DFT results

Formula & Symmetry & Case & Method & Remark & Result & experimental value \\
\hline
MgScCu4 & F-43m & - & HISS & - & electronic density of states near the Fermi level (within about 0.2 eV) 0.403 states/eV per atom; polycrystalline shear modulus in the Voigt-Reuss-Hill approximation 54.62 GPa; Hill-averaged Young's modulus 137.9 GPa; elastic stiffness coefficient c$_{11}$ 156.7 GPa; elastic stiffness coefficient c$_{12}$ 66.63 GPa; elastic stiffness coefficient c$_{44}$ 62.13 GPa & - \\
intermetallic NiGaSn & F$\bar{4}$3m, No. 216 & - & HSE06 & - & electronic density of states near the Fermi level (within about 0.2 eV) 0.254 states/eV per atom; Fermi velocity averaged over the Fermi surface 12.84 10⁵ m/s & - \\
intermetallic TaPt$_2$ & Cmcm, No. 63 & - & WC & - & electronic density of states near the Fermi level (within about 0.2 eV) 0.444 states/eV per atom; ΔE relative to I4/mmm -6.65 meV atom⁻¹ & - \\
intermetallic TiAgAu & I4mm, No. 107 & in the unit cell of TiPtAu & WC & - & electronic density of states near the Fermi level (within about 0.2 eV) 0.578 states/eV per atom; Fermi velocity averaged over the Fermi surface 2.301 10⁵ m/s; spin polarisation of the electronic states near the Fermi level 27.73 %; highest spin moment of any atom 0.299 Bohr magnetons & - \\
intermetallic Ti$_3$WRu$_4$ & P4/mmm, No. 123 & - & PBEsol & - & electronic density of states near the Fermi level (within about 0.2 eV) 0.579 states/eV per atom & - \\
intermetallic CrAu$_8$ & I4/mmm, No. 139 & - & HSEsol & - & electronic density of states near the Fermi level (within about 0.2 eV) 0.238 states/eV per atom; spin polarisation of the electronic states near the Fermi level -8.81 %; highest spin moment of any atom 4.081 Bohr magnetons & - \\
In3SeS & P2/m & - & r²SCAN & - & electronic density of states near the Fermi level (within about 0.2 eV) 0.191 states/eV per atom & - \\
Mn2Fe2Ni & I4mm & +1% uniaxial strain along [001], other dimensions held & PBEsol & doubtful & electronic density of states near the Fermi level (within about 0.2 eV) 1.039 states/eV per atom; spin polarisation of the electronic states near the Fermi level 24.93 %; highest spin moment of any atom 2.330 Bohr magnetons; strain energy E$_s$ 1.044 meV atom⁻¹; uniaxial stress (+ tensile, − compressive) 3.156 GPa & - \\
Pd4InGaAl4 & C2/m & -3% uniaxial strain along [001], other dimensions held & optB86b-vdW & - & electronic density of states near the Fermi level (within about 0.2 eV) 0.253 states/eV per atom & - \\
Au$_3$SbSe$_4$ & I$\bar{4}$2m, No. 121 & - & MS-PBEl & - & electronic density of states near the Fermi level (within about 0.2 eV) 0.425 states/eV per atom & - \\
BaWAs3 & C2/m & at 1.5 GPa & LDA & - & electronic density of states near the Fermi level (within about 0.2 eV) 0.375 states/eV per atom & - \\
α-Ti & P63/mmc & +1.5% biaxial strain in the (10-10) plane, other dimensions held & optB86b-vdW & - & electronic density of states near the Fermi level (within about 0.2 eV) 1.191 states/eV per atom; Fermi velocity averaged over the Fermi surface 2.609 10⁵ m/s; directionally averaged bare plasma frequency 3.778 eV; product of resistivity and electron mean free path, averaged over directions 11.76 10⁻¹⁶ Ω m²; strain energy E$_s$ 6.002 meV atom⁻¹; half-trace of the in-plane stress tensor (compression negative) 3.776 GPa & unstrained Ti (P63/mmc): plasma energy = 2.52 eV (Drude fit by eye to infrared optical constants) \\